According to GGA-PBEsol, Pt2Mo-type VNi2(010) (5.3 Å thick film) has a density of states within about 0.2 eV of the Fermi level of 1.493 states/eV per atom, a spin polarisation near the Fermi level of 20.38 % and a largest spin moment on one atom of 1.124 μB. At the rSCAN level, the (100) surface of PtGe2 [Pnnm] (8.6 Å film) shows a density of states within about 0.2 eV of the Fermi level of 0.592 states/eV per atom. According to PBE+D3(BJ), AgInSTe(11-20) [R3m, rhombohedral] (5.9 Å thick film) has a density of states within about 0.2 eV of the Fermi level of 0.623 states/eV per atom. At the PW91 level, a (001)-cut slab of NbC (columbium carbide) (approximately 9 Å thick, with Mo on the outermost Nb sites) shows a density of states within about 0.2 eV of the Fermi level of 0.685 states/eV per atom. At the vdW-DF-cx level, TaNb3C4 [R-3m] shows a density of states within about 0.2 eV of the Fermi level of 0.355 states/eV per atom. According to DFT-LDA, an ultrathin sheet of 4H(b)-tantalum(IV) selenide (4 layers thick) has a density of states within about 0.2 eV of the Fermi level of 0.634 states/eV per atom. At the GGA-PBE level, the (010) surface of VMo3 [Cmmm] (4.4 Å film) shows a density of states within about 0.2 eV of the Fermi level of 1.072 states/eV per atom. According to r²SCAN, MoAlB MAB phase(001) [Cmcm, orthorhombic] (4.6 Å thick film) has a density of states within about 0.2 eV of the Fermi level of 0.610 states/eV per atom. According to DFT-LDA, a (111)-cut slab of In (indium metal) (approximately 10 Å thick, with Mg on the outermost In sites) (remark: doubtful) has a density of states within about 0.2 eV of the Fermi level of 0.374 states/eV per atom. According to GGA-PBEsol, the (110) surface of Ti2ZrCN2 [I4mm] (4.4 Å film) has a density of states within about 0.2 eV of the Fermi level of 0.461 states/eV per atom. According to GGA-PBEsol, NiCuAl(11-20) [P3m1, trigonal] (8.0 Å thick film) has a density of states within about 0.2 eV of the Fermi level of 0.620 states/eV per atom. According to GGA-PBEsol, MgFeO2(11-20) [R-3m, rhombohedral] (8.9 Å thick film) has a density of states within about 0.2 eV of the Fermi level of 0.204 states/eV per atom, a spin polarisation near the Fermi level of -96.54 % and a largest spin moment on one atom of 3.600 μB. According to PW91, LuNi2B2C (lutetium nickel borocarbide) [I4/mmm, tetragonal] has a density of states within about 0.2 eV of the Fermi level of 0.487 states/eV per atom. According to GGA-PBEsol, the (100) surface of AgCuIn4 [I422] (10.2 Å film) (remark: doubtful) has a density of states within about 0.2 eV of the Fermi level of 0.492 states/eV per atom. At the r²SCAN level, TaNbAsP [Imm2, orthorhombic] shows a density of states within about 0.2 eV of the Fermi level of 0.133 states/eV per atom. At the r²SCAN level, CaCo2As2(101) [I4/mmm, tetragonal] (3.7 Å thick film) shows a density of states within about 0.2 eV of the Fermi level of 0.632 states/eV per atom, a spin polarisation near the Fermi level of -14.06 % and a largest spin moment on one atom of 1.333 μB. At the GGA-PBEsol level, Si2CGe(11-20) [P3m1, trigonal] (3.4 Å thick film) shows a density of states within about 0.2 eV of the Fermi level of 0.120 states/eV per atom. According to r²SCAN, Ni [Fm-3m] has a density of states within about 0.2 eV of the Fermi level of 1.225 states/eV per atom, a mean Fermi velocity of 3.560 10⁵ m/s, a spin polarisation near the Fermi level of -76.96 % and a largest spin moment on one atom of 0.793 μB. Experiment gives it an ordered moment of 0.62 μB (for Ni, neutron scattering). According to AM05, L12 Fe3Pd has a density of states within about 0.2 eV of the Fermi level of 1.151 states/eV per atom, a mean Fermi velocity of 2.790 10⁵ m/s, a spin polarisation near the Fermi level of -74.69 % and a largest spin moment on one atom of 2.732 μB. According to DFT-LDA, TaMn2Al [Fm-3m, cubic] has a density of states within about 0.2 eV of the Fermi level of 0.803 states/eV per atom, a mean Fermi velocity of 2.291 10⁵ m/s, a spin polarisation near the Fermi level of -86.04 % and a largest spin moment on one atom of 1.119 μB. According to GGA-PBE, the (101) facet of Pt2Si (diplatinum silicide) [I4/mmm, tetragonal] (9.8 Å thick film) has a density of states within about 0.2 eV of the Fermi level of 0.311 states/eV per atom. According to GGA-PBE, Fe2PtPd(100) [I4/mmm, tetragonal] (5.7 Å thick film) has a density of states within about 0.2 eV of the Fermi level of 0.872 states/eV per atom, a spin polarisation near the Fermi level of -65.18 % and a largest spin moment on one atom of 3.323 μB. At the vdW-DF-cx level, a (11-20)-cut slab of WN (tungsten mononitride) (ca. 7 Å thick) shows a density of states within about 0.2 eV of the Fermi level of 0.612 states/eV per atom. According to GGA-PBE, L12 MnNi3(111) (6.2 Å thick film) has a density of states within about 0.2 eV of the Fermi level of 1.251 states/eV per atom, a spin polarisation near the Fermi level of -33.83 % and a largest spin moment on one atom of 3.559 μB.